Simulation summary

orthorhombic MnFe2Pd3Ni6 (Pmm2) ((001) in-plane biaxial strain of +1.6%) was studied in GGA-PBEsol, where its magnetization M equals 1.20 μB per atom.
Ta3AlC2 (P63/mmc) (-1.5% uniaxial strain along [0001]) was studied in GGA-PBEsol, where its calculated energy gap equals 0.00 eV.
cubic hafnium oxysulfide (P213) was studied in MACE-MPA-0 (machine-learned potential), where its Hill shear modulus equals 60.11 GPa, its VRH Young's modulus equals 157.1 GPa, its elastic stiffness coefficient c11 equals 218.8 GPa, its elastic stiffness coefficient c12 equals 94.16 GPa, its elastic stiffness coefficient c44 equals 58.68 GPa and its ν_H equals 0.307.
antifluorite magnesium plumbide was studied in r²SCAN, where its volume per atom equals 26.9 Å³ per atom. Experimentally, Mg2Pb (Fm-3m) has a volume of 26.38 Å³/atom (293 K, diffraction).
TiNbSi4 (Amm2) (-1.5% biaxial strain in the (001) plane) was studied in MACE-MPA-0 (machine-learned potential), where its volume per atom equals 14.3 Å³ per atom.
hexagonal Li2PbSi (P63/mmc) (at p = 1 GPa) was studied in GGA-PBEsol, where its ΔV/V equals -3.032 %.
Within PET-OMAD-S (machine-learned potential), orthorhombic ZrTaSi4 (F222) is found to have a lowest zone-center optical phonon frequency (negative if imaginary) of 147.0 cm⁻¹.
cubic MgCdIn4O8 (F-43m) was studied in MACE-MPA-0 (machine-learned potential), where its lowest zone-center optical phonon frequency (negative if imaginary) equals 77.07 cm⁻¹.
SnSiGe2 (R3m) was studied in GGA-PBE, where its lowest zone-center optical phonon frequency (negative if imaginary) equals 56.78 cm⁻¹.
trigonal Na3Cl2I (P-3m1) was studied in GGA-PBE, where its calculated energy gap equals 2.96 eV.
hexagonal WVS4 (P-6m2) (under uniaxial strain of +1% in the [1-100] direction) was studied in PBE+D3(BJ), where its lattice constant a equals 3.168 Å, its unit-cell parameter c equals 11.84 Å, its density equals 5.895 g/cm^3, its average nearest-neighbor distance equals 2.374 Å, its minimum first-shell distance around S equals 2.343 Å and its d_max from S to its first coordination shell equals 2.412 Å.
Within GGA-PBEsol, trigonal CrVBi2 (P-3m1) ((0001) in-plane biaxial strain of +1.6%) is found to have a magnetization M of 1.19 μB per atom.
FeAl6 (Cmcm) was studied in GGA-PBEsol, where its electronic density of states near the Fermi level (within about 0.4 eV) equals 0.334 states/eV per atom.
thorianite (thorium dioxide) was studied in r²SCAN, where its lattice constant a equals 5.602 Å, its density equals 9.977 g/cm^3, its average nearest-neighbor distance equals 2.426 Å, its minimum first-shell distance around Th equals 2.426 Å and its d_max from Th to its first coordination shell equals 2.426 Å. Experiment gives it a = 5.59 Å (cubic) and a density of 10.03 g/cm³ (fluorite, pycnometry).
Within r²SCAN+D3(BJ), beta-molybdenum ditelluride (under uniaxial strain of +0.5% in the [010] direction) is found to have a d_max from Te to its first coordination shell of 2.821 Å and a mean ε_trans of -0.284 %.
orthorhombic EuFe2Ni3P3 (Cmcm) was studied in PBE+U, where its highest spin moment of any atom equals 6.680 μ_B.